With DFT-r2SCAN, we obtain for ordered Ge₀.₅Si₀.₅O₂ in C2, no. 5 a volume of 13.4 Å³ per atom.
With DFT-r2SCAN, we obtain for Mg5Tl2In12Si5As4P20 in I-42m a volume of 24.2 Å³ per atom.
Calculations on AlAuF₈ in C2/m, no. 12 with r2SCAN+rVV10 yield a volume of 13.3 Å³ per atom.
With r2SCAN+rVV10, we obtain for Sr3In4Se5 in P-3m1 a volume of 29.3 Å³ per atom.
With DFT-r2SCAN, we obtain for Co₂SiTi in P6₃/mmc, no. 194 a volume of 12.4 Å³ per atom.
With DFT-r2SCAN, we obtain for GeSc₂Se in P6₃/mmc, no. 194 a volume of 21.1 Å³ per atom.
With r2SCAN+D4, we obtain for BiAs in R3 a volume of 30.3 Å³ per atom.
With r2SCAN+rVV10, we obtain for Al₄F₃₀In₄MgNi in P1̄, no. 2 a volume of 11.7 Å³ per atom.
With r2SCAN+rVV10, we obtain for BiS₂Tl in R3̄m, no. 166 a volume of 26.8 Å³ per atom. Experiment gives it a volume of 26.59 Å³/atom (295 K, diffraction).
Calculations on IrMgO₈SbSnZn in P2₁2₁2₁, no. 19 with DFT-HSE06 yield a volume of 12.3 Å³ per atom.
With DFT-r2SCAN, we obtain for BeMo₂N₄ in P6₃/mmc, no. 194 a volume of 10.2 Å³ per atom.
With r2SCAN+rVV10, we obtain for Ba₃CCsF₄N₅ in Cmme, no. 67 a volume of 18.8 Å³ per atom.
With DFT-r2SCAN, we obtain for O₉Si₄Sr in C2/m, no. 12 a volume of 13.6 Å³ per atom.
Calculations on O₄₈Sb₁₅TaW₈ in P1, no. 1 with r2SCANh yield a volume of 14.1 Å³ per atom.
With DFT-HSE06, we obtain for BaLa2O4 in Pnma a volume of 17.9 Å³ per atom.
With DFT-r2SCAN, we obtain for B₄BiLu₂O₁₂Sc in P1, no. 1 a volume of 11.7 Å³ per atom.
Calculations on N₃Ni₁₅Rb in Cmmm, no. 65 with DFT-r2SCAN yield a volume of 12.5 Å³ per atom.
With r2SCAN+rVV10, we obtain for Be₄MgSe₄Te in P2₁, no. 4 a volume of 19.7 Å³ per atom.
With DFT-r2SCAN, we obtain for SSeW in Pnma, no. 62 a volume of 20.6 Å³ per atom.
Calculations on MoN₃Y in C2/c, no. 15 with DFT-r2SCAN yield a volume of 14.9 Å³ per atom.
With DFT-r2SCAN, we obtain for Ag7Hg2 in P-3m1 a volume of 18.6 Å³ per atom.
Calculations on Th2Ta in I4/mcm with DFT-r2SCAN yield a volume of 28.2 Å³ per atom.
Calculations on AgCuSe₃Si in Cc, no. 9 with r2SCAN+rVV10 yield a volume of 22.2 Å³ per atom.
Calculations on LaPd₂Sn in Pmma, no. 51 with DFT-r2SCAN yield a volume of 22.4 Å³ per atom.